{"compound": "GaAl2AsSb2", "space_group": "P3m1", "method": "HSE06 hybrid DFT", "calculated band gap [eV]": 0.7}
{"compound": "SrPbP", "space_group": "P-6m2", "method": "r2SCAN meta-GGA", "calculated band gap [eV]": 0.0}
{"compound": "rocksalt cadmium telluride", "system": "-2.25% strain along [110], no Poisson relaxation", "method": "revTPSS", "calculated band gap [eV]": 0.0, "lab value": "unstrained CdTe (F-43m): band gap = 1.44 eV"}
{"compound": "PtPdSe2S2", "space_group": "P21/c", "method": "HSE06 hybrid DFT", "calculated band gap [eV]": 1.2}
{"compound": "SrEu", "space_group": "Cmmm", "system": "[010]–[001] shear strain: +4.5%", "method": "DFT (PBEsol)", "calculated band gap [eV]": 0.0}
{"compound": "sodium hexafluoroscandate", "space_group": "P2_1/c", "method": "r2SCAN meta-GGA", "calculated band gap [eV]": 7.9}
{"compound": "Pt2Co2SiTi3", "space_group": "Pm", "method": "DFT (PBEsol)", "calculated band gap [eV]": 0.0}
{"compound": "B2NP", "space_group": "R3m", "system": "uniaxially strained by +1.6% along [0001]", "method": "LAK", "calculated band gap [eV]": 0.6}
{"compound": "GaAl3PAs3", "space_group": "Cm", "method": "PBE0@PBE", "calculated band gap [eV]": 2.7}
{"compound": "In4Se3S", "space_group": "P3m1", "method": "HSE06@PBE", "calculated band gap [eV]": 1.0}
{"compound": "PTaO4", "space_group": "Cmmm", "method": "HSE06 hybrid DFT", "remark": "doubtful: the step to a band edge, which was taken from another method's bands, may not hold here", "calculated band gap [eV]": 0.0}
{"compound": "tetragonal potassium hexabromostannate", "system": "uniaxially strained by +1% along [100]", "method": "HSE06@PBE", "calculated band gap [eV]": 2.6}
{"compound": "TiNbSiGe", "space_group": "Pmmm", "system": "+3% uniaxial strain along [001], other dimensions held", "method": "DFT (PBEsol)", "calculated band gap [eV]": 0.0}
{"compound": "BaFe2P2", "space_group": "I4/mmm", "system": "(100) biaxial strain, ε = -3%", "method": "DFT (PBEsol)", "calculated band gap [eV]": 0.0}
{"compound": "α-silicon nitride", "space_group": "P31c", "method": "GLLB-SC", "calculated band gap [eV]": 7.3, "lab value": "optical gap = 5.6 eV (powder, diffuse reflectance edge)"}
{"compound": "ε-indium monoselenide", "method": "PBE0", "calculated band gap [eV]": 1.6, "lab value": "band gap = 1.31 eV (4 K, near-band-edge photoluminescence peak)"}
{"compound": "SnHfSi2O8", "space_group": "Pmmm", "method": "HSE06 hybrid DFT", "calculated band gap [eV]": 3.5}
{"compound": "TaSbO5", "space_group": "Pm", "method": "DFT (PBE)", "calculated band gap [eV]": 1.0}
{"compound": "GaSr2VO6", "space_group": "P4/mmm", "system": "lattice parameters set to ScSr2VO6 values", "method": "LDA+U", "calculated band gap [eV]": 0.0}
{"compound": "ZrVS2Se2", "space_group": "Pm", "method": "DFT-LDA", "calculated band gap [eV]": 0.0}
{"compound": "RuPdNi2Ge4", "space_group": "Pm", "system": "(001) biaxial strain, ε = +1.5%", "method": "DFT-LDA", "calculated band gap [eV]": 0.0}
{"compound": "TiRuO4", "space_group": "P2_1/c", "system": "at 5 gigapascals", "method": "DFT (PBEsol)", "calculated band gap [eV]": 0.0}
{"compound": "Ga3AlN4", "space_group": "Pm", "system": "(001) biaxial strain, ε = -1.5%", "method": "HSE06@PBE", "calculated band gap [eV]": 3.8, "lab value": "Al0.25Ga0.75N (alloy): optical gap = 4.2 eV (film, nanostructure, 10 K, approximate absorption edge, waveguide layer in GaN quantum dot heterostructure, photoluminescence excitation)"}
{"compound": "BaSrHfTiO6", "space_group": "P4/mmm", "method": "r2SCAN meta-GGA", "calculated band gap [eV]": 2.8}
{"compound": "CdMgS2", "space_group": "P-6m2", "method": "r2SCAN meta-GGA", "calculated band gap [eV]": 1.4}
{"compound": "KBiO2", "space_group": "P4mm", "method": "HSE06 hybrid DFT", "calculated band gap [eV]": 1.6}
{"compound": "CaMgZn4As4", "space_group": "P2/m", "system": "+2.25% shear strain between [100] and [010]", "method": "HSE06 hybrid DFT", "calculated band gap [eV]": 0.8}
{"compound": "AuGaBi2", "space_group": "P4/mmm", "method": "TPSS", "calculated band gap [eV]": 0.0}
{"compound": "wurtzite ZnO", "space_group": "P63mc", "system": "+1.5% biaxial strain in the (11-20) plane", "method": "HSE06@PBE", "calculated band gap [eV]": 2.3, "lab value": "unstrained ZnO (wurtzite, P63mc): band gap = 3.37 eV"}
{"compound": "NaBaHfBiO6", "space_group": "F-43m", "method": "HSE03", "calculated band gap [eV]": 2.9}
{"compound": "InGa7P8", "space_group": "P3m1", "method": "HSE06@PBE", "calculated band gap [eV]": 1.7}
{"compound": "TiWO5", "space_group": "I4mm", "system": "at 16 GPa", "method": "GLLB-SC", "calculated band gap [eV]": 2.7}